C6ON2S4F (Cmc21): theory against experiment

Volume: calculated: r2SCAN+rVV10 13.67 Å³/atom | expt.: 14.19 Å³/atom (293 K, diffraction)